Within LDA, zinc-blende BP (F-43m) is found to have a static dielectric constant of 9. Measurements on BP (F-43m) find a static permittivity of 11. Within GGA-PBE, BeF2 (P6222) is found to have a static dielectric constant of 3. Within GGA-PBEsol, zinc-blende cadmium monosulfide (biaxially strained by -0.75% in the (111) plane) (remark: doubtful) is found to have a static dielectric constant of 10. When unstrained CdS (P63mc) is measured, the static permittivity is 9.53 (300 K, for longitudinal acoustic mode). Within r²SCAN, monoclinic MgSc2GeO6 (P21/c) (5 GPa) is found to have a static dielectric constant of 19. double perovskite Ba2ScNbO6 (Fm-3m) (-1.6% biaxial strain in the (001) plane) was studied in GGA-PBEsol, where its static dielectric constant equals 51. As measured, unstrained Ba2ScNbO6 (phase not stated) has a static permittivity of 35.7 (ceramic, microwave). trigonal yttrium gallium phosphide YGaP2 (P3m1) was studied in GGA-PBEsol (remark: doubtful), where its static dielectric constant equals 14. Within GGA-PBE, orthorhombic magnesium mercury fluoride MgHgF4 (Cmmm) (biaxially strained by +0.8% in the (100) plane) is found to have a static dielectric constant of 8. Within GGA-PBEsol, orthorhombic SiO2 (silicon(IV) oxide) (P212121) is found to have a static dielectric constant of 4. As measured, SiO2 (amorphous, fused quartz) has a static permittivity of 3.9 (at 1 MHz). rhombohedral CdZn3S2Se2 (R3m) (biaxially strained by +1.2% in the (11-20) plane) was studied in r²SCAN, where its static dielectric constant equals 10. AlCl3 (C2/m) (at 2 GPa) was studied in PBE+D3(BJ), where its static dielectric constant equals 6. Within GGA-PBEsol, orthorhombic K2S3 (dipotassium trisulfide) (Cmc21) (biaxially strained by -3% in the (001) plane) (remark: doubtful) is found to have a static dielectric constant of 8. Within r²SCAN+D3(BJ), tetragonal strontium calcium fluoride SrCa2F6 (I4/mmm) (biaxially strained by +2% in the (001) plane) is found to have a static dielectric constant of 8. BaCaF2Cl2 (P4mm) (-1.6% uniaxial strain along [001]) was studied in LDA, where its static dielectric constant equals 11. Within GGA-PBE, CLYC (caesium lithium yttrium chloride) (uniaxially strained by -2.4% along [001]) is found to have a static dielectric constant of 19. Within GGA-PBE, cubic YF3 (yttrium(III) fluoride) (Pm-3m) is found to have a static dielectric constant of 6. In the lab, YF3 (Pnma) shows a static permittivity of 15.8 (along c, 295 K, polarized infrared reflectance). Sn3MgO4 (Amm2) (+1.6% biaxial strain in the (001) plane, other dimensions held) was studied in PBE+D3(BJ), where its static dielectric constant equals 16. Within GGA-PBEsol, CuAu-ordered Ga2PAs (+1% [001] uniaxial strain, lateral dimensions fixed) (remark: doubtful) is found to have a static dielectric constant of 15. Within GGA-PBE, orthorhombic ferrous disulfide (biaxially strained by -1.5% in the (001) plane) is found to have a static dielectric constant of 25. In the lab, unstrained FeS2 (Pa-3) shows a static permittivity of 24.11. beta-trilithium vanadate was studied in GGA-PBE, where its static dielectric constant equals 7. Experimentally, it has a static permittivity of 6.65 (powder, microwave dielectric measurement). cubic AlN (aluminium nitride) (Fm-3m) was studied in GGA-PBEsol, where its static dielectric constant equals 19. In experiments on AlN (wurtzite, P63mc), the static permittivity is 8.5 (approximate). tetragonal HfZrO4 (hafnium zirconate) (P-4m2) (biaxially strained by -1.6% in the (110) plane) was studied in GGA-PBEsol, where its static dielectric constant equals 40. Experimentally, Hf0.5Zr0.5O2 (alloy, Pca21) has a static permittivity of 33.66 (at 100 kHz, 12 nm ALD ferroelectric film between TiN electrodes, annealed at 500 °C, from butterfly-shaped voltage sweep, capacitance-voltage). Within GGA-PBE, Sr2CaO3 (P-3m1) (+1.2% biaxial strain in the (0001) plane) is found to have a static dielectric constant of 21. CdI2-type silicon(IV) sulfide was studied in PBE+D3(BJ), where its static dielectric constant equals 12. monoclinic GeSi5N8 (Pm) (biaxially strained by -3.6% in the (100) plane) was studied in r²SCAN, where its static dielectric constant equals 8. tetragonal zircon BiVO4 (I41/amd) (at 3 GPa) was studied in GGA-PBEsol, where its static dielectric constant equals 28. Experimentally, BiVO4 (monoclinic scheelite) at ambient pressure has a static permittivity of 68 (ceramic, at microwave frequency). Within GGA-PBEsol, tetragonal hafnium zirconium titanium oxide Hf2ZrTiO8 (P-42m) is found to have a static dielectric constant of 31. rhombohedral magnesium cadmium zinc selenide Mg2CdZnSe4 (R-3m) was studied in GGA-PBEsol (remark: doubtful), where its static dielectric constant equals 34. hexagonal WS2 (tungsten(IV) sulfide) (P63/mmc) (biaxially strained by -0.5% in the (0001) plane) was studied in PBE+D3(BJ), where its static dielectric constant equals 12. Within LDA, trigonal aluminum indium antimonide Al5InSb6 (P31m) (+2% biaxial strain in (0001), no Poisson relaxation) (remark: doubtful) is found to have a static dielectric constant of 14. trigonal indium aluminum nitride InAl3N4 (P3m1) (-1.5% biaxial strain in (0001), no Poisson relaxation) was studied in GGA-PBEsol, where its static dielectric constant equals 9. Within r²SCAN, cubic Cs2PtCl6 (cesium hexachloroplatinate(IV)) (Fm-3m) (uniaxially strained by +1.5% along [001]) is found to have a static dielectric constant of 5. Within r²SCAN, CdZn2Te3 (P3m1) is found to have a static dielectric constant of 11.